First-principles data

rev-vdW-DF2 run on Sn3SiS8, neutral S vacancy (site 2 of 3) in a sheet, 24-atom cell (remark: doubtful) finished: electron affinity = 5.57 eV
PET-OMat-S (machine-learned potential) run on antifluorite Be2B [Fm-3m], (111) surface, 15.8 Å film finished: surface energy = 1.47 J/m2
PBEsol run on BaPbZr2O6 [Amm2], neutral O vacancy (3-fold site), 30-atom cell finished: mean outward shift of the defect site's first shell of neighbours = 0.005 Å, largest shift of a host atom = 0.342 Å
PBE run on ordered Sn0.25Ge0.75S0.25Se0.75 [Pm, No. 6], neutral V_{Ge} center (next to 1 S and 2 Se), simulation box of 32 atoms finished: computed widest gap near the Fermi level = 0.801 eV, computed gap between filled and empty levels = 0.000 eV
PBE run on fcc nickel(001) surface, 3.5-Å-thick slab finished: mean distance to the nearest neighbour = 2.401 Å, distance between the film's outermost nuclei = 1.634 Å, shortest distance between two atoms = 2.401 Å
rSCAN run on Pt (platinum), (111) surface slab, approx. thickness 9 Å, Ir instead of the outermost Pt finished: density of states within about 0.2 eV of the Fermi level = 1.856 states/eV per atom
HSEsol run on trigonal selenium, Te_{Se} center, 3.7% Te substitution finished: computed widest gap near the Fermi level = 0.881 eV, computed gap between filled and empty levels = 0.881 eV; vs lab value: undoped Se (P3121): band gap = 1.74 eV
PBE+D3(BJ) run on GeAsSe [Pnna, No. 52] finished: mean electron effective mass = 0.43 m_e
SevenNet-l3i5 (machine-learned potential) run on GaInCdSe4 [I-4, No. 82] finished: elastic Debye temperature = 189.4 K
rev-vdW-DF2 run on ordered W0.25Mo0.75Te2 [Pm, No. 6] finished: density of states within about 0.4 eV of the Fermi level = 0.347 states/eV per atom
HSE06@PBE run on ordered W0.5Mo0.5SSe [P-6m2, No. 187], neutral V_{S} center, simulation box of 24 atoms finished: computed widest gap near the Fermi level = 0.777 eV, computed gap between filled and empty levels = 0.777 eV; vs lab value: W0.5Mo0.5SSe (alloy, P63/mmc): optical gap = 1.74 eV (nanostructure, UV-Vis absorbance)
SevenNet-l3i5 (machine-learned potential) run on PdFeSi4 [R-3m, No. 166] (remark: without LO-TO splitting) finished: highest zone-center phonon frequency = 408 cm-1
vdW-DF-cx run on InNa5S4 [P2_1/m, No. 11] finished: computed band gap = 1.99 eV
LDA run on alpha-hafnium nitride chloride, nanosheet, N = 2 layers finished: electron affinity = 4.26 eV
PBEsol run on TiS [P-6m2], (11-20) surface, 6.4 Å film finished: density of states within about 0.2 eV of the Fermi level = 0.895 states/eV per atom
rev-vdW-DF2 run on NbZrCN(11-20) surface [R3m, No. 160], 6.4-Å-thick slab (remark: doubtful: it includes the strain energy of another functional's geometry) finished: surface energy = 3.14 J/m2